Computed values

CoMgO2 (space group Pmmm, No. 47) was studied in DFT (LDA), where its theoretical E_gap equals 0.00 eV.
Within PET-OMat-S (machine-learned potential), Cu2ZnTiSe4 (space group I-42m) (at 4 GPa) is found to have an atomic volume of 21.3 Å3/atom.
An isolated sheet of CuGaSeTe was studied in DFT-PBEsol (remark: doubtful), where its workfunction equals 5.22 eV.
Within DFT-PBE, TaSi (space group Cmmm) is found to have a density of states N(E) averaged over approximately E_F ± 0.2 eV of 0.417 states/eV per atom and an average Fermi velocity of 8.190 10⁵ m/s.
Within DFT-PBEsol, Cu3Si2Zn3 (space group Pmmm, No. 47) (at 8 gigapascals) is found to have an atomic volume of 12.1 Å3/atom.
Within PBE+D3(BJ), BaCaF4 (space group R-3m) is found to have an atomic volume of 16.9 Å3/atom.
Hf2ZrTi2N5 (space group R-3m) (-1.5% uniaxial strain along [0001]) was studied in DFT-PBE, where its strain averaged over the two transverse directions equals 0.445 %.
FeCo5 (space group P-3m1) was studied in SevenNet-l3i5 (machine-learned potential), where its atomic volume equals 10.6 Å3/atom.
Mo4Si8Ti3Zr (space group C2, No. 5) (-2.25% [100] uniaxial strain) was studied in MACE-MPA-0 (machine-learned potential) (remark: doubtful: it relaxed to a cell whose proportions differ from the given one's by over 8%), where its atomic volume equals 15.6 Å3/atom.
Measurements on CdO3Si (monoclinic, P21/c) find a formation enthalpy of -1189 kJ/mol (298 K). CdO3Si (space group R-3c, No. 167) was studied in DFT-PBE, where its formation enthalpy equals -1.83 eV per atom.
Within DFT (LDA), Hf2SSeTe2 (space group P3m1, No. 156) (remark: doubtful: it includes the strain energy of another functional's geometry) is found to have a formation enthalpy of -1.01 eV per atom.
Within DFT-PBEsol, LiPRu (space group P-62m, No. 189) (remark: doubtful) is found to have a lattice parameter c of 3.245 angstrom.
Within DFT-HSE06, La2TiGaO6 (space group P4/mmm) (at 15 GPa) is found to have a total magnetic moment per atom of 0.09 μ_B/atom.
Within rev-vdW-DF2, rock-salt CaSe is found to have an atomic volume of 25.9 Å3/atom.
Within DFT-PBE, Pd14Ni6Bi6Sb (space group R-3) is found to have a largest on-site spin moment of 0.000 μ_B.
Within SCAN, Al2B2N3P (space group Pmm2, No. 25) (at 2 gigapascals) is found to have a theoretical E_gap of 1.70 eV.
Within PET-OMat-S (machine-learned potential), CoFe4Pd (space group Pm, No. 6) is found to have an atomic volume of 12.4 Å3/atom.
GeSi5 (space group P3m1, No. 156) was studied in GFN1-xTB (tight binding), where its lowest zone-centre optic mode frequency (negative when imaginary) equals 51.20 cm^-1.
TiVGe4 (space group F222) (+3% uniaxial strain along [010]) was studied in DFT-r2SCAN, where its atomic volume equals 15.5 Å3/atom.
quartz (O2Si) (space group P3_221, No. 154) ((0001)-plane biaxial strain: -1.2%) was studied in non-SCC DFTB (tight binding), where its strain energy per atom equals 0.847 meV per atom and its half-trace of the in-plane stress tensor (compression negative) equals -0.952 GPa.
C2MoV (space group P4/mmm, No. 123) ((110)-plane biaxial strain: +1.5%) was studied in DFT-PBE, where its out-of-plane strain ε_⊥ for the (110) orientation equals -0.663 %.
Experimentally, Si0.5Ge0.5 (diamond-type random alloy, Fd-3m) has a highest zone-centre phonon of 490 cm⁻¹ (film, 300 K, Raman scattering). Within Tersoff (force field), GeSi (space group P1, No. 1) (at 2.5 gigapascals) (remark: doubtful: it relaxed to a cell whose proportions differ from the given one's by over 8%; without LO-TO splitting) is found to have a highest Γ-point phonon frequency of 598 cm^-1.
AsIn4Sb3 (space group P-43m, No. 215) (in the unit cell of Ga4AsSb3) was studied in DFT-HSE06, where its theoretical lowest direct bandgap equals 1.051 eV.
Within MACE-MPA-0 (machine-learned potential), Li2PbSn (space group Fm-3m, No. 225) ([110]–[001] shear strain: +3%) is found to have a lowest zone-centre optic mode frequency (negative when imaginary) of 47.84 cm^-1.
Mo4S5Se3 (space group P3m1, No. 156) was studied in PBE+D3(BJ), where its formation enthalpy equals -0.88 eV per atom.
Within WC, BN3Sc2 (space group P-3m1, No. 164) (remark: doubtful: the gap is so narrow that the bands may be crossed or inverted) is found to have a theoretical lowest direct bandgap of 1.584 eV.
Within WC, LuO6Y3 (space group R3, No. 146) ((0001)-plane biaxial strain: +3.6%) is found to have a theoretical lowest direct bandgap of 3.751 eV.
cubic O3SrZr ((111) biaxial strain, ε_∥ = +3%, ε_⊥ = 0) was studied in rigid-ion Morse (force field), where its strain energy per atom equals 30.50 meV per atom and its half-trace of the in-plane stress tensor (compression negative) equals 10.53 GPa.
Experimentally, CrLaO3 (Pnma) has a formation enthalpy of -1536 kJ/mol (298.15 K, from solid-state cell emf measured at 875-1175 K). Within DFT-PBE, rhombohedral CrLaO3 (remark: not the ground state) is found to have a formation enthalpy of -2.79 eV per atom.
As measured, In (I4/mmm) has a C13 of 40.5 GPa (single crystal, 293 K), a C33 of 44.4 GPa (single crystal, 293 K), a C44 of 6.6 GPa (tetragonal), a Poisson's ratio of 0.45 (cast), a longitudinal speed of sound of 2.56 km/s (polycrystal, 293 K) and a transverse speed of sound of 0.91 km/s. In (space group I4/mmm, No. 139) was studied in PBE+D3, where its elastic stiffness constant C13 equals 36.40 GPa, its elastic stiffness constant C33 equals 43.74 GPa, its elastic stiffness constant C44 equals 10.54 GPa, its Poisson's ratio from the Hill-averaged bulk and shear moduli equals 0.436, its polycrystalline longitudinal sound velocity equals 2.538 km s⁻¹ and its isotropic aggregate V_S equals 0.855 km s⁻¹.
BaSrFe4Se6 (space group Amm2) (spins ferromagnetic) was studied in DFT-r2SCAN, where its density of states N(E) averaged over approximately E_F ± 0.4 eV equals 0.375 states/eV per atom, its spin polarization around the Fermi energy equals 0.72 % and its largest on-site spin moment equals 3.164 μ_B.
LaH2F (space group P6/mmm) was studied in PW91 (remark: doubtful), where its hole effective mass (harmonic mean over directions) equals 0.388 mₑ.